{"formula": "tetragonal Hf2TiO6", "sg": "I4/mmm", "case": "P = 8 GPa", "xc": "DFT-PBE", "theoretical VBM–CBM gap [eV]": 1.56}
{"formula": "trigonal Sc3AlIn2N6", "sg": "P31m", "case": "in the Ga3AlIn2N6 lattice", "xc": "DFT-r2SCAN", "lowest optical-branch frequency at the BZ center (negative for an imaginary mode) [cm-1]": 113.7, "average electronic part of the relative permittivity": 5.796, "zero-frequency electronic refractive index (directional average)": 2.408, "optical anisotropy Δn (ne − no)": 0.028}
{"formula": "NaLaSn2O6", "sg": "Fm-3m", "case": "at 12 GPa", "xc": "MACE-MPA-0 (machine-learned potential)", "volume [Å³ per atom]": 12.6}
{"formula": "K2MnF4", "sg": "I4/mmm", "case": "-1% biaxial strain in the (001) plane", "xc": "DFT-PBEsol", "net magnetic moment μ [μB/atom]": 0.00}
{"formula": "trigonal ordered WSe0.5Te1.5", "sg": "P3m1", "xc": "DFT (LDA)", "volume [Å³ per atom]": 22.7}
{"formula": "monoclinic Pt2Pd2GeSi3", "sg": "Pm", "case": "(001) biaxial strain, ε = +1%", "xc": "DFT-PBE", "density of states N(E) averaged over approximately EF ± 0.2 eV [states/eV per atom]": 0.273, "strain energy per atom [meV per atom]": 1.745, "direction-averaged in-plane stress σip (positive for tension) [GPa]": 1.964}
{"formula": "rhombohedral ordered AlAs0.4Sb0.6", "sg": "R3m", "xc": "DFT-PBE", "formation energy from the elements [eV atom⁻¹]": -0.26}
{"formula": "tetragonal TiMoN", "sg": "I-4m2", "xc": "DFT-r2SCAN", "density of states N(E) averaged over approximately EF ± 0.2 eV [states/eV per atom]": 0.487}
{"formula": "FeNbO4", "sg": "Cmmm", "case": "+2% biaxial strain in the (001) plane", "xc": "DFT-PBE", "remark": "not the ground state; doubtful", "density of states N(E) averaged over approximately EF ± 0.2 eV [states/eV per atom]": 0.245, "spin polarization near the Fermi level [%]": -28.68}
{"formula": "rhombohedral cesium manganese chloride", "sg": "R-3m", "xc": "DFT-PBEsol", "remark": "not the ground state", "unit-cell edge length a [Å]": 7.203, "length of lattice vector c [Å]": 26.95, "theoretical density [g/cc]": 3.631, "⟨dNN⟩ [Å]": 2.718, "shortest Mn–neighbor distance in the first coordination shell [Å]": 2.493, "d_max from Mn to its first coordination shell [Å]": 2.520, "lab value": "a = 7.288, c = 27.44 Å (CsMnCl3-I, rhombohedral), density = 3.49 g/cm³ (CsMnCl3 I (rhombohedral, 9-layer), X-ray density)"}
{"formula": "rock-salt yttrium antimonide", "sg": "Fm-3m", "xc": "DFT-PBEsol", "theoretical density [g/cc]": 6.110, "⟨dNN⟩ [Å]": 3.059, "unit-cell edge length a [Å]": 6.118, "mean bond length between the Sb site and its 6 nearest neighbours [Å]": 3.059, "lab value": "density = 5.97 g/cm³ (298 K), a = 6.165 Å (diffraction)"}
{"formula": "orthorhombic KBiZr2O6", "sg": "Pmm2", "case": "uniaxial strain ε = +2.4% along [010]", "xc": "MACE-MPA-0 (machine-learned potential)", "volume [Å³ per atom]": 15.3}